First-principles data

According to r2SCAN+U+rVV10, MnCrF7 (C2221, No. 20) has a density of 4.04 g/cm³ and an energy above competing phases of 34 meV/atom. At the DFT-r2SCAN level, ScZr3N5 (Pnma, No. 62) shows a formation energy of -1.84 eV/atom. At the r2SCAN+rVV10 level, CuHg3AlO5 (P21/c) shows a formation energy of -1.18 eV/atom. At the r2SCAN+rVV10 level, Nb4P3N (R3m) shows a volume of 14.5 Å³/atom. According to DFT-r2SCAN, Ba2Ir2S5 (R-3m, No. 166) has a computed band gap of 0.00 eV. According to r2SCAN+U, LuNiO2 (P63/mcm) (remark: the magnetic order is undecided) has a magnetic moment of 0.25 μB/atom. At the DFT-r2SCAN level, a (012)-oriented ZrWN2 surface (Pnma, No. 62) shows a surface energy of 2.20 J/m2. At the DFT-HSE06 level, cadmium pyroantimonate (Cd2Sb2O7) (Imma, No. 74) shows a computed least direct gap of 2.50 eV and a computed band gap with spin-orbit coupling of 2.50 eV. According to DFT-r2SCAN, Li2MgTc2O6 (P21, No. 4) has a bulk modulus of 96 GPa. At the r2SCAN+rVV10 level, Y2Be2[B2O6(OH)](OH)3 (P21, No. 4) shows a shear modulus of 93 GPa and a Young's modulus of 232 GPa. At the DFT-r2SCAN level, La2WO5 (P-1) shows a computed least direct gap of 1.02 eV. At the r2SCAN+rVV10 level, Fr3RaPt2PbSb3 (Pm, No. 6) shows a magnetic moment of 0.00 μB/atom. According to DFT-r2SCAN, TaNiP (P-62m, No. 189) has a magnetic moment of 0.00 μB/atom. When Cd0.5Zn0.5Se (alloy, F-43m) is measured, the band gap is 2.1 eV (experimental value quoted from Adachi's 2009 compilation). At the DFT-HSE06 level, ordered Cd0.5Zn0.5Se (I-42d, No. 122) shows a computed band gap of 1.86 eV. Measurements on CuFeS2 (I-42d) find a bulk modulus of 77 GPa (chalcopyrite, tetragonal, 300 K, high-pressure powder neutron diffraction). At the DFT-r2SCAN level, CuFeS2 (I-42d) shows a bulk modulus of 83 GPa. According to r2SCAN, with a whole hole, TiNb2Mn4Al (P4/mmm, No. 123) (element: Al, hole: whole) (remark: may be 1 to 2 eV off in a magnet with no gap) has a first inflection of the Al K edge with a whole hole of 1558.8 eV, a first peak of the Al K edge with a whole hole of 1566.2 eV and a tallest peak of the Al K edge with a whole hole of 1566.2 eV. According to DFT-r2SCAN, DyYbHf (P-3, No. 147) has a volume of 29.9 Å³/atom. At the DFT-r2SCAN level, FeNi3 (P63/mmc, No. 194) shows a shear modulus of 104 GPa and a Young's modulus of 269 GPa. According to DFT-r2SCAN, Co5Cu3Be6 (P4/mmm, No. 123) has a bulk modulus of 183 GPa. At the DFT-PBEsol level, Hf3TaRh (I4mm, No. 107) shows a volume of 18.7 Å³/atom. At the DFT-r2SCAN level, ScZrN (Cm, No. 8) shows a volume of 15.5 Å³/atom. According to DFT-r2SCAN, GaGeAs2 (Cm, No. 8) has a shear modulus of 30 GPa and a Young's modulus of 75 GPa. At the DFT-r2SCAN level, SrY3Cu4O8 (R-3m) shows a density of 4.79 g/cm³, an energy above competing phases of 67 meV/atom, a cohesive energy of 5.66 eV/atom and a states at Fermi level of 0.76 per eV per atom. At the diffusion Monte Carlo on cohesion (with LDA's fixed nodes, against r2SCAN+rVV10) level, BeSO4 (I-4) shows a correction by diffusion Monte Carlo to the cohesive energy of -0.20 eV per atom.